Simulation summary

## SrCaFe2O6 (P4/mmm)
GGA-PBE results
net magnetic moment: 0.71 μB/atom

## orthorhombic FePtNi$_2$ (Pmma, no. 51)
RPBE results
net magnetic moment: 1.20 μB/atom

## olivine-type lithium nickel phosphate
GGA-PBEsol results
remark: not the ground state
net magnetic moment: 0.29 μB/atom

## MnFe2CoGe2 (P3m1)
LDA results
net magnetic moment: 0.67 μB/atom

## monoclinic Rb$_3$Cr$_2$O$_2$F$_7$ (C2/c, no. 15)
PBE+U results
net magnetic moment: 0.29 μB/atom

## orthorhombic Cu$_2$NiF$_4$ (Imma, no. 74)
PBE+U results
net magnetic moment: 0.30 μB/atom

## rhombohedral AgCrSe$_2$ (silver chromium diselenide) (R3m, no. 160), ferromagnetic order
HSE03 results
net magnetic moment: 0.75 μB/atom
measured: AgCrSe2 (hexagonal delafossite-type, polar R3m): saturation moment per atom 0.7 μB (single crystal, in a saturating field, pulsed-field magnetization)

## orthorhombic Zr$_2$WVO$_8$ (Cmmm, no. 65), -1.5% (001) biaxial strain, out-of-plane dimension fixed
r²SCAN results
net magnetic moment: 0.25 μB/atom